Simulation summary

GeSe4Sr2 (#40), under biaxial strain of -2.25% in the (001) plane
functional: r²SCAN
cell volume per atom: 28.6 A^3/atom
measured: unstrained GeSe4Sr2 (Ama2): volume = 28.70 Å³/atom (diffraction)

AgGa2NaS4 (#121)
functional: r²SCAN
cell volume per atom: 22.1 A^3/atom

Nb4NiPd3Ta4 (#107), under 6 GPa
functional: PET-OMAD-S (machine-learned potential)
cell volume per atom: 15.8 A^3/atom

AgBr6Sr (#2)
functional: HSE06
cell volume per atom: 38.1 A^3/atom

BaGeS2 (#6)
functional: r²SCAN
cell volume per atom: 26.5 A^3/atom

BrF2Rb (#166), under biaxial strain of -2.25% in the (0001) plane
functional: SevenNet-l3i5 (machine-learned potential)
cell volume per atom: 27.8 A^3/atom

C4SiTaTi6 (#187)
functional: HSE12s
cell volume per atom: 12.3 A^3/atom

CaMgBiH (P4/nmm)
functional: PBEsol
cell volume per atom: 21.3 A^3/atom

PtMnTe4 (P2/m)
functional: rVV10
remark: not the ground state
cell volume per atom: 26.8 A^3/atom

ordered CGe0.5Si2.5 (#156)
functional: r²SCAN
cell volume per atom: 15.0 A^3/atom

ordered Mg0.75Hg0.25Te (#215), +1.5% [001] uniaxial strain
functional: PET-OMat-S (machine-learned potential)
cell volume per atom: 35.2 A^3/atom

HfMoGe4 (C2/m)
functional: PBEsol
cell volume per atom: 16.1 A^3/atom